{"formula": "Os2Si3", "sg": "Pbcn", "measured": "a = 11.094, b = 8.927, c = 5.551 Å (diffraction, on the paper's own axes)", "xc": "vdW-DF3-opt2", "lattice constant a [Å]": 11.204, "lattice constant b [Å]": 9.001, "lattice constant c [Å]": 5.610}
{"formula": "Li₂MoO₃(TeO₃)", "sg": "P2₁/c", "case": "single point on the r2SCAN geometry", "xc": "QSGW", "calculated band gap [eV]": 6.03}
{"formula": "ε-Cu₃Sn", "sg": "Cmcm", "measured": "volume 14.27 Å³/atom (293 K, diffraction)", "xc": "PBE0", "volume [Å³ per atom]": 14.3}
{"formula": "C14 ScMn2", "sg": "P63/mmc", "measured": "a = 5.03, c = 8.19 Å (MgZn2 type (C14))", "xc": "PBE", "lattice constant c [Å]": 8.168}
{"formula": "alpha-titanium silicocarbide", "measured": "shear modulus 133.6 GPa (298 K, ultrasonic sound velocity), Young's modulus 322 GPa, Poisson's ratio 0.2 (298 K)", "xc": "rev-vdW-DF2", "isotropic shear modulus [GPa]": 143, "isotropic Young's modulus [GPa]": 343, "isotropic Poisson's ratio": 0.198, "elastic constant C11 [GPa]": 372, "elastic constant C12 [GPa]": 90.9, "elastic constant C13 [GPa]": 106}
{"formula": "LiCrGe2O6", "sg": "P21/c", "measured": "volume 10.79 Å³/atom (295 K, diffraction)", "xc": "r²SCANh", "volume [Å³ per atom]": 10.8}
{"formula": "ferroelectric LiTaO3", "sg": "R3c", "measured": "smallest direct gap 4.9 eV (298 K)", "xc": "r²SCANh", "calculated least direct gap [eV]": 5.27}
{"formula": "perovskite lanthanum rhodate", "case": "single point on the r2SCAN geometry", "measured": "band gap 1.35 eV", "xc": "PBE0", "calculated least direct gap [eV]": 2.90}
{"formula": "Fe3P", "sg": "I-4", "measured": "a = 9.11, c = 4.458 Å (D0_e)", "xc": "HSE06", "lattice constant a [Å]": 9.206, "lattice constant c [Å]": 4.767}
{"formula": "LiCu3TiS4", "sg": "P-43m", "xc": "B3LYP", "volume [Å³ per atom]": 19.6}
{"formula": "strontium metatantalate (SrTa₂O₆)", "sg": "Pnma", "xc": "r²SCAN", "energy of formation [eV per atom]": -3.29}
{"formula": "tolbachite (cupric chloride)", "sg": "C2/m", "xc": "optB88-vdW", "remark": "in its own antiferromagnetic order", "net moment [μB per atom]": 0.00}